compound; symmetry; case; theory; remark; largest local spin magnetic moment μ_spin [μ_B]; lab value
VOF; P41212; (001) surface, 4.6 Å film; r²SCAN+D3(BJ)-ATM; -; 1.730; -
tetragonal manganomanganic oxide; I41/a, no. 88; -; AM05; -; 4.282; Mn3O4 (I41/amd): ordered moment = 4.2 μB (give or take 0.1, for Mn²⁺ on the tetrahedral site, the largest, at 10 K, by neutron diffraction, on a powder of the natural mineral)
rhombohedral ordered In0.625Al0.375P0.875As0.125; R3m, no. 160; V(In)^0 (site 2 of 5), 64 atoms per supercell; AM05; -; 0.270; -
triclinic Cu3As2O8; P-1, no. 2; Si(As), 1/4 substitution; DFT-r2SCAN; not the ground state; 0.717; -
orthorhombic K2P3; Fddd, no. 70; Sr(K) (8-fold site), 1/16 substitution; DD-r²SCANH; -; 0.086; -
monoclinic ordered CrGaSe1.5S1.5; Cm, no. 8; -; DFT-r2SCAN; -; 3.097; -
orthorhombic magnesium orthovanadate; Cmce, no. 64; Cr(Mg) (site 1 of 2), 1/6 substitution; DD-RSH-CAM; doubtful: differences from other cells or methods may come from unequal k-meshes, smearings or other settings; 2.793; -
β-mercury(II) sulfide; F-43m, no. 216; Ag(Hg), 1/27 substitution; DFT-HSE06; -; 0.076; -